DFT results

At the DFT (PBEsol) level, FeB-type HfSi (space group Pnma) shows a calculated bandgap of 0.00 eV. At the r2SCAN meta-GGA level, V(Se)⁰ in InZnAsSe (space group Pca2₁) (Se-rich) shows a defect formation enthalpy ΔHf of 3.38 eV. According to HSEsol, Cd8Si8CSb15 (space group C2) has a volume of 27.8 Å^3/atom. According to r2SCAN meta-GGA, calcioaravaipaite (AlPbCa₂F₉) has a volume of 13.2 Å^3/atom. As measured, it has a volume of 13.34 Å³/atom (diffraction). At the r2SCAN meta-GGA level, Mn3Pd9In3Al (space group Pm-3m) shows a bulk modulus K of 146 GPa. According to r²SCANh, LiZn14Ge16SbO48 (space group R3) (no spin) has a ΔHf of -1.75 eV/atom. According to r²SCAN+rVV10, Ta₂Te₂Se (space group C2/m) has a net magnetization of 0.00 μ_B/atom. At the HSE06 hybrid DFT level, AgAlP2Se6 (space group C2) shows a calculated smallest direct band-gap energy Eg,dir of 2.28 eV.